DFT results

compound & space group & system & method & remark & calculated minimum direct energy gap [eV] & experiment \\
\hline
2H-GaSb & - & (11-20)-oriented surface, 6.5 Å film & HSE06@PBE & - & 1.433 & GaSb (P63mc): band gap 0.84 eV (nanostructure, monochromated valence EELS onset) \\
orthorhombic AlH3 & #58 & (010)-oriented surface, 11.0 Å film & HSE03 & - & 3.792 & bulk AlH3 (R-3c): optical gap 3.72 eV (powder, UV-vis diffuse reflectance absorption edge) \\
InAlSbAs & P3m1 & (11-20) surface, 19.7 Å film & GGA-PBE & - & 0.411 & - \\
tetragonal BaClBr & #129 & (100)-oriented surface, 7.4 Å film & PBE0@PBE & - & 6.707 & - \\
monoclinic WMoS4 & #8 & two-dimensional structure, 2 layers & LDA & - & 1.649 & bulk Mo0.5W0.5S2 (alloy, P63/mmc): smallest direct gap 1.86 eV (300 K, A exciton transition energy, exciton binding not added) \\
GaTeCl & Pnnm & sheet, 2 layers & HSE06@PBE & - & 3.204 & - \\
orthorhombic Nb2O5 & #59 & - & PBE0@PBE & - & 5.646 & Nb2O5 (orthorhombic, Pbam): band gap 3.5 eV \\
PbFCl-type ZrOS & - & (100)-oriented surface, 9.0 Å film & HSE06@PBE & - & 2.682 & - \\
rhombohedral GaAlSb2 & #160 & (11-20)-oriented surface, 8.7 Å film & LDA & - & 1.038 & - \\
corundum-type Ga2O3 & - & (0001)-oriented surface, 4.5 Å film & GGA-PBE & - & 2.247 & bulk Ga2O3 (corundum, R-3c): smallest direct gap 5.32 eV \\
Cd2ZnS3 & I-4m2 & (100) surface, 8.1 Å film & PBE+D3(BJ) & - & 1.775 & - \\
tetragonal SnSiO4 & #141 & (110)-oriented surface, 7.0 Å film & HSE06@PBE & - & 3.338 & - \\
rutile ZnF2 & - & (110)-oriented surface, 13.6 Å film & PBE0@PBE & - & 6.458 & bulk ZnF2 (P42/mnm): band gap 7.0 eV \\
monoclinic Zn2SSe & #8 & - & r²SCAN & - & 2.256 & - \\
hexagonal ZrS2 & #186 & two-dimensional structure, 1 layer & PBE+D3(BJ) & - & 1.684 & - \\
1T-SnSe2 & #164 & two-dimensional structure, 4 layers & HSE06@PBE & - & 1.462 & bulk SnSe2 (CdI2 type (C6), P-3m1): smallest direct gap 1.62 eV (direct transition, optical absorption) \\
orthorhombic InGaSe2 & #31 & - & HSE06@PBE & - & 1.131 & - \\
GeBiInTe4 & R3m & - & HSE & - & 1.069 & - \\
marcasite-type FeSe2 & #58 & - & HSEsol & doubtful & 2.183 & - \\
Sb2SeTe2 & R3m & - & PBE+D3(BJ) & - & 0.192 & Sb2SeTe2 (alloy, R-3m): band gap 0.42 eV (98 K, FTIR) \\
trigonal CdHgZnS3 & #156 & - & HSE06@PBE & - & 1.509 & - \\
SrS & - & film with its surfaces parallel to the (110) planes, about 8 Å thick, with Ca for the outermost Sr & HSE06@PBE & - & 3.378 & - \\
GaAlAsSb & R3m & (11-20) surface, 8.3 Å film & r²SCAN & - & 1.365 & - \\
trigonal HfSSe & #156 & - & LDA & - & 1.418 & - \\